Computed values

NdNiSn [Pnma]
functional: isotropic Eliashberg theory in r²SCAN
isotropic Eliashberg Tc (r2SCAN): 1.1 K

TiVO₃ [R3c]
functional: DFT-r2SCAN
shear modulus of elasticity: 87 GPa
modulus of elasticity: 231 GPa

Mn₂FeSi [F-43m]
functional: DFT-r2SCAN
site magnetic moment (max.): 2.96 μB
saturation magnetic polarisation Js: 0.52 T
abs(P(EF)): 100 %

Sc₂CoZn [P4/mmm], (110) face
functional: DFT-r2SCAN
surface energy γ: 1.59 J/m^2

Bi₂Fe₄O₉ [Pbam], transition: Néel
functional: HSE06 fit to orders
HSE06 Weiss constant from a fit to ordered spin states: -834 K

Mn5Ga3 [Cmmm]
functional: DFT-r2SCAN
theoretical density: 7.07 g/cm³
signed distance to the hull of all other phases (positive above): 20 meV atom⁻¹
cohesive energy (E_coh): 3.26 eV/atom
density of states at the Fermi level: 0.59 per eV per atom

AsTe₃ [R-3m]
functional: r²SCAN+rVV10
formation energy from the elements: 0.09 eV/atom

Ca₃UAs₄ [I4/mmm]
functional: HSE06, with r²SCAN's spin-orbit correction
computed band gap Eg in the photovoltaic cell: 0.72 eV

V₃Cr₂B₆ [Cmmm]
functional: DFT-r2SCAN
shear modulus of elasticity: 243 GPa
modulus of elasticity: 575 GPa

CsK₂Au₇ [Cmmm]
functional: DFT-r2SCAN
net spin moment: 0.00 μB per atom

SrV₂O₅ [Pmmn]
functional: DFT-HSE06
computed E_gap: 3.34 eV

SrY₂Rh₉ [R-3m]
functional: DFT-r2SCAN
theoretical density: 9.47 g/cm³
signed distance to the hull of all other phases (positive above): -1 meV atom⁻¹
cohesive energy (E_coh): 5.39 eV/atom
density of states at the Fermi level: 0.97 per eV per atom

ScCr(BO₃)₂ [R-3], (01-12) face
functional: DFT-r2SCAN
surface energy γ: 1.29 J/m^2

fcc La
functional: DFT-r2SCAN
formation energy from the elements: 0.01 eV/atom

ErCoB [Pnma]
functional: DFT-r2SCAN
formation energy from the elements: -0.39 eV/atom

Ti₂VIn [Fm-3m], (100) face
functional: DFT-r2SCAN
surface energy γ: 1.75 J/m^2

Ca₃Al₂O₆ [I4/mmm], (101) face
functional: DFT-r2SCAN
surface energy γ: 1.06 J/m^2

CsCl-type CoGa
functional: DFT-r2SCAN
volume: 11.7 A^3/atom
lab value: volume = 11.98 Å³/atom (diffraction)

La3BiO6 [R-3]
functional: DFT-HSE06
computed E_gap: 3.87 eV

Ni₁₈MnO₂₀ [I4/mmm]
functional: r²SCAN+U
shear modulus of elasticity: 102 GPa
modulus of elasticity: 262 GPa

Cs₂NaTlF₆ [Fm-3m], (210) face
functional: DFT-r2SCAN
surface energy γ: 0.41 J/m^2

V₁₃Rh₃ [Pm-3m]
functional: DFT-r2SCAN
theoretical density: 7.65 g/cm³
signed distance to the hull of all other phases (positive above): 20 meV atom⁻¹
cohesive energy (E_coh): 5.08 eV/atom
density of states at the Fermi level: 0.42 per eV per atom

K₂CoO₂ [P2₁/c]
functional: DFT-r2SCAN
theoretical density: 3.00 g/cm³
signed distance to the hull of all other phases (positive above): 15 meV atom⁻¹
cohesive energy (E_coh): 3.77 eV/atom

Ba₃Al₂N₄ [Pnna]
functional: DFT-HSE06
computed minimum vertical gap between the valence and conduction bands: 2.69 eV

FeSi-type MnSi
functional: the RPA on a reaction (on r²SCAN's orbitals)
RPA-calculated energy liberated on incorporation of N₂: 3.15 eV per molecule

Hg₃BeS₄ [I-42m]
functional: DFT-r2SCAN
theoretical density: 6.84 g/cm³
signed distance to the hull of all other phases (positive above): 50 meV atom⁻¹
cohesive energy (E_coh): 2.56 eV/atom

LaMn₆Ge₆ [P6/mmm]
functional: DFT-r2SCAN
net spin moment: 1.03 μB per atom

ScNiSi [Pnma]
functional: DFT-r2SCAN
shear modulus of elasticity: 78 GPa
modulus of elasticity: 199 GPa

Cs₃NaPb₄ [Cmcm]
functional: DFT-r2SCAN
volume: 45.2 A^3/atom
lab value: volume = 43.46 Å³/atom (diffraction)

SrCa₂MgSi₂O₈ [P-3]
functional: DFT-r2SCAN
formation energy from the elements: -3.26 eV/atom

ZnZrN₂ [I4₁/amd]
functional: DFT-r2SCAN
B0: 179 GPa

α2-Ti₃Ga
functional: DFT-r2SCAN
formation energy from the elements: -0.35 eV/atom